DFT results

At the HSEsol level, cuprous ferrite (CuFeO<sub>2</sub>) (C2/m) shows a largest atomic spin magnetic moment of 4.175 μB. In experiments on CuFeO2 (C2/m), the ordered moment is 4.17 μB (for Fe, 4 K, neutron powder diffraction).
According to r2SCAN+rVV10, SnMo<sub>3</sub>Se<sub>2</sub>Te<sub>6</sub> (P3m1) has a formation enthalpy of -0.26 eV/atom.
According to r²SCAN, Cu4Ru2NiAl9 (P4mm) has a bulk modulus B<sub>0</sub> of 148 GPa.
According to r²SCAN, Ti4InCN2 (P-6m2) (on the lattice of Ti4AlCN2) has an average nearest-neighbor distance of 2.190 Å and an average distance from the In site to its 12 nearest neighbors of 2.942 Å.
According to rev-vdW-DF2, Ti<sub>3</sub>STe<sub>5</sub> (P3m1) has a calculated energy band gap of 0.00 eV.
At the SCAN+rVV10 level, alpha-tellurium dioxide ((001) in-plane biaxial strain of +3%, no out-of-plane cell relaxation) shows a harmonic average of the effective mass of holes over crystal directions of 3.378 m_0, a median optical transition energy of 6.161 eV, a strain energy E<sub>s</sub> of 7.426 meV/atom and an average in-plane stress (tensile positive) of 2.891 GPa.
At the HSE06+D3 level, CH<sub>3</sub>F<sub>2</sub>NOS (P-1) (at a pressure of 0.5 GPa) shows a CBM effective mass of 0.95 m_0.
At the r²SCAN level, intermetallic FeMn<sub>4</sub>In<sub>5</sub> (P4/mmm) shows a calculated energy band gap of 0.00 eV.
At the MACE-MPA-0 (machine-learned potential) level, Ti4InAs3 (P63/mmc) shows a formation enthalpy of -0.65 eV/atom.
According to HSE06+D3, alpha-tungsten hexachloride (at a pressure of 4.5 GPa) has a calculated minimum direct band gap of 2.334 eV and a harmonic average of the effective mass of holes over crystal directions of 0.732 m_0.
According to HSE, AgBC4N4 (P-43m) has a volume of 19.3 Å3/atom.
According to GGA-PBEsol, Sn<sub>3</sub>S<sub>2</sub>Te (Immm) has a volume of 26.2 Å3/atom.